DFT results

formula  space group  case  method  remark  result  lab value
RbKAu2C4 (rubidium potassium gold carbide)  I4/mmm  -  TM  -  mh* (harmonic average over directions) 0.727 m₀  -
CaSrGaSi (calcium strontium gallium silicide)  Amm2  -  DFT-HSE06  doubtful: it includes the strain energy of another functional's geometry  E_form -0.49 eV/atom  -
LiAs3 (lithium arsenide)  C2/m  -  DFT-r2SCAN  -  D_calc 4.833 g/cm3; average nearest-neighbor distance 2.576 Å; a-axis length 6.097 Å; unit cell dimension b 4.979 Å; lattice constant c 5.865 Å; lattice angle β of the conventional cell 116.6 °  -
intermetallic HfNi2Cu  I-4m2  -  DFT-PBEsol  without LO-TO splitting  ω_max(Γ) 224 cm⁻¹  -
ZnTiTa  P4/nmm  -  MACE-MPA-0 (machine-learned potential)  -  bulk modulus B 108 GPa  -
B4PNSb2  R3m  -  DFT-r2SCAN  -  D_calc 5.060 g/cm3; average nearest-neighbor distance 1.914 Å; a-axis length 3.385 Å; lattice constant c 32.92 Å; mean distance d_avg of the 4 nearest atoms from the N site 1.895 Å  -
SnTiO3  P21/m  -  r²SCAN+rVV10  -  volume 14.0 Å^3/atom  -
MgNaAgSnS4  I-4  [001] axis strained uniaxially by +2.4%  DFT-PBEsol  -  frequency of the lowest Γ-point optical mode (negative values denote imaginary frequencies) 48.79 cm⁻¹; direction-averaged optical dielectric constant 5.628; polarization-averaged long-wavelength refractive index 2.372  -
Ga2Al3P3As2  Imm2  -  PET-OMat-S (machine-learned potential)  without LO-TO splitting  ω_max(Γ) 419 cm⁻¹  -
ScCu4In  F-43m  -  HSE03  without LO-TO splitting  ω_max(Γ) 291 cm⁻¹  -
intermetallic YZrAl4  F-43m  -  SOGGA11  -  volume 19.5 Å^3/atom  -
EuC2 (europium carbide)  I4/mmm  -  PBEsol+U  -  net magnetic moment μ 2.27 μB/atom  EuC2 (C2/c): saturation moment per atom = 2.233 μB (ceramic, 2.5 K, vibrating sample magnetometry up to 14 T)
SnZnSe2 (tin zinc selenide)  P6_3mc  -  rVV10  -  calculated bandgap energy 0.26 eV  -
LaCoAs (lanthanum cobalt arsenide)  I4_1md  -  DFT-r2SCAN  without LO-TO splitting  ω_max(Γ) 249 cm⁻¹  -
Ti2Ge (titanium germanide)  I4/mcm  -  DFT-r2SCAN  -  E_form -0.62 eV/atom  -
intermetallic Eu2Ag6AlGa3  P-6m2  -  DFT-r2SCAN  without LO-TO splitting  ω_max(Γ) 278 cm⁻¹  -